hexagonal La₂O₂S (P-3m1), (0001) biaxial strain, ε = -0.75% by GGA-PBE => lowest optical phonon at the zone centre (negative if imaginary) 100.6 cm⁻¹, mean electronic relative permittivity 5.253 [expt.: unstrained La2O2S (P-3m1): electronic permittivity = 4.67]
BiMn (P6₃/mmc), (0001) biaxial strain, ε = -1.2% by GGA-PBEsol => density of states within about 0.2 eV of the Fermi level 0.506 states/eV per atom, mean Fermi velocity 5.427 10⁵ m/s, spin polarisation near the Fermi level 1.23 %, largest spin moment on one atom 3.248 μB, mean in-plane stress, positive in tension -1.506 GPa [expt.: unstrained BiMn (P63/mmc): ordered moment = 4.18 μB (for Mn, 10 K, neutron powder diffraction)]
SnAl₂Ga₂O₈ (C2/m), (100) biaxial strain, ε = -1% by PET-OMat-S (machine-learned potential) => energy relative to the unstrained cell 2.257 meV/atom, mean in-plane stress, positive in tension -3.130 GPa
GaMo₄Te₈ (F-43m) by PET-OMat-S (machine-learned potential) => energy of formation -0.28 eV per atom
Fe₄TaHf (P6₃mc) by PET-OMat-S (machine-learned potential) => elastic constant C44 59.24 GPa
Al₃In (P-6m2) by LDA => theoretical band gap 0.00 eV
ScCdS₂Cl (P2/m) by r²SCAN => volume 23.3 Å³ per atom
W₃NbS₇Se (Pm), (001) biaxial strain, ε = -2% by PBE+D3(BJ) => lattice constant a 5.448 Å, lattice constant b 3.143 Å, lattice constant c 12.13 Å, density 7.576 g/cm³, mean distance to the nearest neighbour 2.412 Å, shortest distance from W to its first shell of neighbours 2.396 Å
InTe (C2/m) by PBE+D3(BJ) => volume 30.2 Å³ per atom [expt.: InTe (Fm-3m): volume = 29.22 Å³/atom (diffraction)]
Li4OI2, sheet by MS2 => ionization potential 6.12 eV
InMnF4 (P-43m) by GGA-PBEsol (remark: not the ground state) => energy of formation -2.01 eV per atom
NiO, 2D sheet, in-plane strain: +1.5%, biaxial by CHGNet 0.3.0 (machine-learned potential) => energy relative to the unstrained cell 2.723 meV/atom, mean in-plane stress, positive in tension 0.841 N/m
CdZnSe2 (P-4m2) by PBEsol+D3(BJ) => volume 24.3 Å³ per atom
cubic WO₃, (110) biaxial strain, ε = +0.8% by WC (remark: without LO-TO splitting) => top optical phonon 600 cm⁻¹
Nb₃TiCN₃ (P4/mmm), (001) biaxial strain, ε = +2% by r²SCAN (remark: doubtful: the k-mesh, or the interpolation on it, may be too coarse) => density of states within about 0.2 eV of the Fermi level 0.483 states/eV per atom
Sb₄SeTe₅ (C2/m), uniaxial strain ∥ [100]: -1% by LDA => volume 29.9 Å³ per atom
Sc3In2N5 (I4/mmm) by revPBE (remark: doubtful: it includes the strain energy of another functional's geometry) => energy of formation -1.00 eV per atom
MoSn2S6 (C2/m), +2% uniaxial strain along [100] by rev-vdW-DF2 => longest distance from Sn to its first shell of neighbours 2.661 Å, mean transverse strain -0.684 %
pentlandite Co₉S₈, (001) biaxial strain, ε = +2% by GGA-PBEsol => volume 13.5 Å³ per atom [expt.: unstrained Co9S8 (Fm-3m): volume = 14.39 Å³/atom (diffraction)]
MoReTe₄, 2D sheet by r2SCAN+SOC => work function 4.43 eV
Ga₂PAs (P3m1), +1.5% shear deformation between [11-20] and [1-100] by GW (G0W0 from PBEsol) => theoretical band gap 1.46 eV [expt.: unstrained Ga2PAs (alloy, F-43m): band gap = 2.0 eV (300 K)]
D022 TiAl3 (I4/mmm), at 3 GPa by GGA-PBEsol => density of states within about 0.2 eV of the Fermi level 0.422 states/eV per atom, mean Fermi velocity 4.687 10⁵ m/s, Drude plasma energy (mean over directions) 4.294 eV, Drude plasma energy (in the basal plane) 4.417 eV, Drude plasma energy (along c) 4.036 eV, resistivity times mean free path, ρλ (mean over directions) 14.19 10⁻¹⁶ Ω m²
CuIrMn₂ (Pmmm), uniaxial strain ∥ [100]: -1.2% by PET-OMat-S (machine-learned potential) => energy relative to the unstrained cell 1.194 meV/atom, uniaxial stress, positive in tension -2.527 GPa
InLiF₄ (R-3m) by GGA-PBE => lattice constant a 3.849 Å, lattice constant c 17.06 Å, density 4.501 g/cm³, mean distance to the nearest neighbour 2.150 Å
Sr2BiTaO6 (P4/mmm) by r²SCAN (remark: doubtful: it includes the strain energy of another functional's geometry) => energy of formation -2.53 eV per atom
AuSbAsCl (P3m1), pressurized to 6 GPa by PBE+D3(BJ) => lattice constant a 3.552 Å, lattice constant c 22.71 Å, density 8.614 g/cm³, mean distance to the nearest neighbour 2.696 Å, shortest distance from As to its first shell of neighbours 2.575 Å, longest distance from As to its first shell of neighbours 2.804 Å
VF2 (P42/mnm), +1% biaxial strain in the (001) plane by PBE+U => net moment 1.00 μB per atom
AlN, 2D sheet by MACE-MPA-0 (machine-learned potential) (remark: without LO-TO splitting) => top optical phonon 805 cm⁻¹
SnSi₆C₇ (R3m), pressurized to 2 GPa by GFN1-xTB (tight binding) => theoretical smallest direct gap 2.551 eV
Hg₂Sb₂Te₅ (P-3m1), (0001) biaxial strain, ε = +1% by LDA (remark: doubtful) => density of states within about 0.2 eV of the Fermi level 0.235 states/eV per atom
BaSiCS, 2D sheet, lattice parameters set to PbSiCS values by rev-vdW-DF2 (remark: doubtful) => electron affinity 4.95 eV
Mn₂IrBa₃O₉ (R3m), (0001) biaxial strain, ε = -4.5% by GGA-PBEsol => strain normal to the (0001) plane 2.591 %